DFT results

Q: What does PET-OMat-S (machine-learned potential) give for Sc3RuAg2 in P4/mmm (+2% uniaxial strain along [001])?
A: The volume is 19.2 A^3/atom.

Task: estimate the hybrid DFT (HSE06) result for hexagonal La2O3 in P-3m1 (+1.2% shear strain between [0001] and [11-20]).
Answer: computed VBM–CBM gap 5.26 eV
Experiment gives unstrained La2O3 (P-3m1) a band gap of 5.5 eV.

Task: estimate the GFN1-xTB (tight binding) result for SnSi₅ in #119.
Answer: volume 23.4 A^3/atom

Q: What does DFT (r2SCAN) give for ordered BaS₀.₂₅Se₀.₇₅ in #65 (-2.4% (100) biaxial strain)?
A: The longest Ba–neighbour distance in the first coordination sphere is 3.324 Å and the (100) out-of-plane strain is 1.813 %.

Task: estimate the DFT-PBEsol result for Ca4N2ClI in R-3m (remark: without LO-TO splitting).
Answer: maximum zone-center phonon frequency (no LO-TO splitting) 484 cm⁻¹

Task: estimate the DFT (r2SCAN) result for MoFe2ScN in P4/mmm.
Answer: magnetization M 0.00 Bohr magnetons per atom

Q: What does hybrid DFT (HSE06) give for AgGa₂AsS₂ in #119?
A: The maximum zone-centre phonon frequency ω_max of the modelled cell is 347.1 cm⁻¹.

Q: What does AM05 give for ordered Mg₁.₅Zn₀.₅SiS₄ in #166 (remark: doubtful: it includes the strain energy of another functional's geometry)?
A: The mixing energy relative to Mg₂SiS₄ and Zn₂SiS₄ in the Fd3̄m structure is 3.570 meV per atom.

Q: What does SevenNet-0 (machine-learned potential) give for ordered Ga₀.₇₅Al₀.₂₅As₀.₂₅Sb₀.₇₅ in #25 (-1.2% (100) biaxial strain)?
A: The volume is 27.9 A^3/atom.

Q: What does hybrid DFT (HSE06) give for full-Heusler LuPd₂Sn (shear strain of +1.5% between the [001] and [110] directions)?
A: The lowest optical phonon frequency at Γ (imaginary shown as negative) is 65.35 cm⁻¹.

Task: estimate the PET-OMAD-S (machine-learned potential) result for CaMg₂Sb₂ in #12.
Answer: bulk modulus B 40 GPa

Task: estimate the DFT (r2SCAN) result for FeB-type TiSi in #62 (+0.8% (100) biaxial strain).
Answer: volume 14.9 A^3/atom

Task: estimate the HSE06+D3 result for HgF in #139 (at 4 GPa).
Answer: computed direct gap E_g,dir 3.561 eV

Q: What does DFT (r2SCAN) give for Rb₂HfBr₄I₂ in #12 (uniaxial strain ∥ [010]: -1.2%)?
A: The static k value is 7.1.

Task: estimate the HSE06+D3(BJ) result for GaSe in #12.
Answer: volume 23.6 A^3/atom
Measurements on GaSe (P63/mmc) find a volume of 24.24 Å³/atom (diffraction).

Q: What does MS-PBEl give for Cs2SeN2 in R-3m?
A: The volume is 34.5 A^3/atom.

Task: estimate the hybrid DFT (HSE06) result for GeSi₅ in #156 (at 1.5 GPa).
Answer: computed direct gap E_g,dir 2.261 eV

Task: estimate the MACE-MPA-0 (machine-learned potential) result for Ca₂SeH₂ in #164.
Answer: lowest optical phonon frequency at Γ (imaginary shown as negative) 145.7 cm⁻¹

Q: What does MACE-MPA-0 (machine-learned potential) give for PbHg₃S₄ in #121?
A: The c44 is 0.83 GPa, the Poisson's ratio (Hill) is 0.466, the aggregate compressional wave velocity V_P is 2.519 km/s, the polycrystalline transverse sound velocity is 0.637 km/s and the θ_D from the mean sound velocity is 70.32 K.

Task: estimate the DFT-PBEsol result for 1T-NiTe₂.
Answer: volume 21.8 A^3/atom
In experiments on it, the volume is 22.94 Å³/atom (diffraction).

Q: What does DFT (LDA) give for ordered Mg₁.₅Zn₀.₅YSi₂ in #69?
A: The volume is 18.6 A^3/atom.

Task: estimate the DFT-PBEsol result for NaYSSe in #160.
Answer: c33 63.13 GPa, c44 24.87 GPa, Poisson's ratio (Hill) 0.234, aggregate compressional wave velocity V_P 4.603 km/s, polycrystalline transverse sound velocity 2.711 km/s and θ_D from the mean sound velocity 312.4 K

Q: What does DFT-PBEsol give for Nb₆SnIr in #200 (remark: doubtful: the cell and its end members may not have kept one structure)?
A: The mixing energy relative to Nb₃Ir and Nb₃Sn in the Pm3̄n structure is 35.33 meV per atom.

Task: estimate the hybrid DFT (HSE06) result for CaGaIn₅ in #123.
Answer: computed VBM–CBM gap 0.00 eV

Task: estimate the DFT-PBEsol result for YbPd2Si2 in I4/mmm.
Answer: near-Fermi-level density of states (DOS, window half-width ≈ 0.2 eV) 0.537 states/eV per atom

Task: estimate the HSE06+D3(BJ) result for SnPtS₂Se₂ in #12 (uniaxial strain ∥ [001]: -0.8%) (remark: without LO-TO splitting).
Answer: maximum zone-center phonon frequency (no LO-TO splitting) 345 cm⁻¹

Task: estimate the hybrid DFT (HSE06) result for Lu₂O₂Te in #164 ((101̄0) biaxial strain, ε_∥ = +1%, ε_⊥ = 0).
Answer: computed VBM–CBM gap 0.92 eV

Q: What does DFT-PBEsol give for CuZn₃Te₄ in #215 (-1% (110) biaxial strain)?
A: The lowest optical phonon frequency at Γ (imaginary shown as negative) is 53.73 cm⁻¹.

Q: What does AFQMC give for BeMg₃O₄ in #121?
A: The atomisation energy per atom is 5.267 eV atom⁻¹.

Task: estimate the DFT-PBEsol result for ordered Cd₂PdGa₀.₅Al₀.₅ in #187.
Answer: volume 18.0 A^3/atom

Task: estimate the r2SCAN-L result for YRh2NiB in P4/mmm (+2% uniaxial strain along [100]).
Answer: volume 14.2 A^3/atom

Q: What does hybrid DFT (HSE06) give for AuInTe₂ in #122?
A: The volume is 33.2 A^3/atom.